{"formula": "MoSTe", "case": "Sb substituting for Te in a sheet, 1 in 12", "xc": "DFT (r2SCAN)", "remark": "doubtful", "WF [eV]": 5.86}
{"formula": "Mg2Br3Cl", "case": "sheet", "xc": "DFT (PBEsol)", "IP [eV]": 6.64}
{"formula": "rock-salt ScN", "sg": "Fm-3m", "xc": "PET-OMAD-S (machine-learned potential)", "volume per atom [Å³/atom]": 11.1, "measured": "volume = 10.94 Å³/atom (diffraction)"}
{"formula": "cubic gallium arsenide", "case": "(110) surface plane, thickness t = 14.2 Å", "xc": "MACE-MPA-0 (machine-learned potential)", "surface energy γ [J/m²]": 0.57, "measured": "surface energy = 0.86 J/m² (zinc-blende, (110) face)"}
{"formula": "monoclinic Cr3Te4", "case": "(001) surface plane, thickness t = 18.4 Å", "xc": "DFT (r2SCAN)", "electronic density of states near the Fermi level (within about 0.2 eV) [states/eV per atom]": 0.349, "spin polarization near E_F [%]": 91.40, "largest local magnetic moment (spin contribution) [μ_B]": 3.538}
{"formula": "β-Ge3N4", "sg": "P63/m", "case": "neutral N interstitial, 28-atom cell", "xc": "HSE06@PBE", "calculated largest energy gap near the Fermi level [eV]": 1.799, "calculated energy gap between occupied and unoccupied states [eV]": 1.799, "total magnetization of the cell [μ_B]": 1, "largest local magnetic moment (spin contribution) [μ_B]": 0.172}
{"formula": "Tl3AsSe3", "sg": "R3m", "case": "(11-20) surface, 9.7 Å film", "xc": "DFT (PBEsol)", "surface energy γ [J/m²]": 0.26}
{"formula": "MnPtSb", "sg": "F-43m", "case": "(110) surface, 4.4 Å film", "xc": "r2SCAN+rVV10", "remark": "doubtful: it includes the strain energy of another functional's geometry", "surface energy γ [J/m²]": 1.29}
{"formula": "AlN", "case": "(10-10) film, about 8 Å thick, with Sc for the outermost Al", "xc": "DFT (r2SCAN)", "IP [eV]": 3.71}
{"formula": "H4NF", "sg": "P63mc", "case": "C substituting for N, 1 in 6", "xc": "RPBE", "total magnetization of the cell [μ_B]": 1, "largest local magnetic moment (spin contribution) [μ_B]": 0.277}
{"formula": "Co1 Lu1 Se1 Te1", "sg": "#156", "case": "(11-20) surface plane, thickness t = 3.7 Å", "xc": "DFT (LDA)", "electronic density of states near the Fermi level (within about 0.2 eV) [states/eV per atom]": 1.069}
{"formula": "InSb3Se2Te4", "sg": "Cm", "xc": "HSE06@PBE", "calculated minimum direct energy gap [eV]": 0.902}